First-principles data

Compound	Space group	Case	experiment	Theory	Remark	Result
ordered MoSe$_{0.25}$Te$_{1.75}$	#6	(001) biaxial strain, ε = -1.6%	-	rev-vdW-DF2	-	mean atomic volume 24 A^3/atom
wurtzite gallium(III) nitride	-	(11$\bar{2}$0) biaxial strain, ε = -3%	unstrained GaN (P63mc): highest zone-centre phonon = 692 cm⁻¹ (300 K, inelastic x-ray scattering)	MACE-MPA-0+D3(BJ) (machine-learned potential)	without LO-TO splitting	top zone-centre optical mode 712 1/cm